ZnH6C5O4 (P2/c): theory against experiment

Volume: calculated: r²SCAN+rVV10 9.14 Å³/atom | experiment: 9.66 Å³/atom (293 K, diffraction)